Calculated properties

| formula | symmetry | case | method | result | experiment |
|---|---|---|---|---|---|
| titanium sesquisulfide | Cmc21, #36 | - | r2SCAN+rVV10 | volumetric mass density 3.67 g/cc; E_coh per atom 5.44 eV per atom; density of states at the Fermi level 0.487 per eV per atom | Ti2S3 (phase not stated): density 3.584 g/cm³ |
| CoSnO4 | P2/m, #10 | - | r2SCAN+U+rVV10 | ΔE_f -1.39 eV per atom | - |
| YMgCo4 | F-43m, #216 | - | DFT-r2SCAN | net magnetic moment μ 0.93 Bohr magnetons per atom | - |
| Ni3Pd4Zn | P4/mmm, #123 | double counting: fixed, kelvin: 600 | PBEsol+DMFT at 600 K with a fixed double counting, paramagnetic | DMFT-calculated electronic gap of the paramagnet 0.0 eV; mass enhancement m*/m from DFT+DMFT 2.40; Sommerfeld constant per formula unit calculated within DMFT 74.0 mJ/(mol K²); maximum persistent local magnetic moment along one axis in the paramagnetic state (DMFT) 0.60 Bohr magnetons; largest DMFT instantaneous local moment m_inst along the spin quantisation axis 1.05 Bohr magnetons | - |
| Na4Mg4Pb3 | I4/mmm, #139 | - | DFT-r2SCAN | ΔE_f -0.21 eV per atom | - |
| Ga3O2N | Pmma, #51 | - | DFT-r2SCAN | calculated E_g (direct) 1.90 eV | - |
| Y2Co12P7 | P-6, #174 | - | DFT-r2SCAN | volumetric mass density 7.34 g/cc; ΔE vs. competing phases -1 meV/atom; E_coh per atom 4.95 eV per atom; density of states at the Fermi level 0.33 per eV per atom | - |
| defect stannite zinc indium selenide | I-42m, #121 | - | r2SCAN+rVV10 | cell volume per atom 26.9 Å3/atom | ZnIn2Se4 (I-4): volume 26.60 Å³/atom (diffraction) |